DFT (PBEsol) run on Sn2PbSiO8 (Cmmm, No. 65) finished: bulk modulus = 193 GPa
DFT (PBEsol) run on YCoIn2 (Cmcm, No. 63) finished: bulk modulus = 93 GPa
MACE-MPA-0+D3(BJ) (machine-learned potential) run on ZnHgWO4 (Cc, No. 9) finished: bulk modulus = 50 GPa
GFN1-xTB (tight binding) run on Ga4AlBP6 (P3m1) finished: bulk modulus = 78 GPa
DFT (PBEsol) run on CaB2SiO6 (R-3, No. 148) finished: bulk modulus = 148 GPa
MACE-MPA-0 (machine-learned potential) run on HfNiGa (I4mm) finished: bulk modulus = 131 GPa
r2SCAN meta-GGA run on AlIn5N6 (R3, No. 146) finished: bulk modulus = 149 GPa
DFT (PBEsol) run on IrGa2 (Immm, No. 71) finished: bulk modulus = 189 GPa
DFT (PBEsol) run on NaCd2InSe3S (Cm) finished: bulk modulus = 42 GPa
PET-OMat-S (machine-learned potential) run on TaCoCu4 (F-43m, No. 216) finished: bulk modulus = 179 GPa
DFT (PBEsol) run on Sc3AlO (Pm-3m, No. 221) finished: bulk modulus = 110 GPa
PET-MAD-S 1.6+D3(BJ) (machine-learned potential) run on K2RbSc3Se6 (Cm, No. 8) finished: bulk modulus = 43 GPa
MACE-MPA-0 (machine-learned potential) run on Hf2TiRh3Ni2B (Amm2, No. 38) finished: bulk modulus = 183 GPa
DFT (PBEsol) run on B20 NiSi (P213) finished: bulk modulus = 200 GPa [experiment: bulk modulus 161 GPa (powder, diamond anvil cell XRD at room temperature)]
HSE06 hybrid DFT run on TiMoN (P4/nmm, No. 129) finished: bulk modulus = 276 GPa
HSE06 hybrid DFT run on Ba2Li (I4/mcm, No. 140) finished: bulk modulus = 9 GPa
DFT (PBEsol) run on CaY2Al9 (R-3m, No. 166) finished: bulk modulus = 74 GPa
r2SCAN meta-GGA run on Hf2FeCoAl8 (I4/mmm) finished: bulk modulus = 122 GPa
DFT (PBEsol) run on Sr3BeN2O (P4/mmm, No. 123) finished: bulk modulus = 82 GPa
DFT (PBEsol) run on NiCuSn (I4/mmm, No. 139) finished: bulk modulus = 139 GPa
PET-OMAD-S (machine-learned potential) run on yttrium niobate (P2/c, No. 13) finished: bulk modulus = 155 GPa
DFT (PBEsol) run on W2TaAl3 (Cmmm, No. 65) finished: bulk modulus = 193 GPa
DFT (PBEsol) run on WCo3Al2 (P4/mmm, No. 123) finished: bulk modulus = 230 GPa
MACE-MPA-0 (machine-learned potential) run on LiIBr2 (P6_3/mmc, No. 194) finished: bulk modulus = 23 GPa